First-principles data

Cs6Li5AlAs2Te2S2 (Pccm), (010) surface by band alignment in G0W0 (on r²SCAN's bands) → ionisation energy by G0W0 2.50 eV, electron affinity by G0W0 at the most stable face -0.44 eV
Rb12Zn17GeS24 (C2) by r2SCAN → volume 24.2 Å³ per atom
BaAc2Al2TiO9 (P6_3/mmc) by r2SCAN → bulk modulus 183 GPa
Bi13O20 (R3) by r2SCAN → density 9.19 g/cm³, energy above competing phases 21 meV/atom, cohesive energy 3.87 eV/atom
NiGeSb2 (P2_1/c) by r2SCAN → density 7.16 g/cm³, cohesive energy 3.50 eV/atom, states at Fermi level 0.074 per eV per atom
Na4B2O5(111) surface (C2/c) by r2SCAN → ionization potential 4.19 eV
CsAg2VO4 (I-42d) by r²SCAN+rVV10 → net moment 0.00 μB per atom
Li2Sn2TeSe2 (R-3m) by HSE06 with spin-orbit coupling → excess of the least direct gap over the band gap by HSE06 with spin-orbit coupling 0.00 eV, narrowing of HSE06's band gap by spin-orbit coupling 0.12 eV
Tm2BiAuV4O16 (P-4m2) by r2SCAN (remark: 4f moments left out) → net moment 0.00 μB per atom
Al4O2(BO4)(BO3) (Cmc2_1) by DD-r²SCANH → excess of the least direct gap over the band gap by DD-r2SCANH 0.02 eV
CsRbPdGe2 (P4_2/mcm) by r²SCAN+rVV10 → energy of formation -0.06 eV per atom
Ga2S3 (I-42d), (103) surface by r2SCAN → surface energy 0.51 J/m²
ZrTaSi2AsSe (P4/nmm) by r2SCAN → energy of formation -0.86 eV per atom
Hf4TeSe7 (P3m1) by r²SCAN+rVV10 → volume 26.1 Å³ per atom
BeRh2O4(121) surface (Pnma) by r2SCAN → surface energy 2.07 J/m²
TaNiBe(111) surface (P4/nmm) by r2SCAN → surface energy 2.46 J/m²
Na2HfGeO5 (Cmc2_1) by r²SCAN+rVV10 → density 5.37 g/cm³, cohesive energy 5.62 eV/atom
PdAu9Ta12N10 (Pm) by r2SCAN → volume 13.2 Å³ per atom
Ag2Cd3Br8 (R-3m) by r²SCAN+rVV10 → net moment 0.00 μB per atom
Hg3WO5 (P3m1) by r2SCAN → density 9.46 g/cm³, energy above competing phases 94 meV/atom, cohesive energy 3.78 eV/atom
Zn4TcN5 (I-4) by HSE06 → computed least direct gap 1.98 eV, computed band gap with spin-orbit coupling 1.96 eV, density 5.85 g/cm³, energy above competing phases 138 meV/atom
NiPd2 (I4/mmm) by r2SCAN → largest atomic moment 1.08 μB, magnetisation 0.46 T, size of the spin polarisation at Fermi level 73 %, lead of parallel spins over the best other order 27 meV per magnetic atom
RbZn4SbTe3O16 (P2/m) by r2SCAN → density 5.45 g/cm³, cohesive energy 3.82 eV/atom
NaGdSi2N4 (Pca2_1) by an estimate of Ce³⁺'s light (r²SCAN+U ΔSCF and a learned potential's force constants) → estimated Stokes shift of Ce³⁺ 0.59 eV, estimated width of each of Ce³⁺'s two emission bands at 300 K 305 meV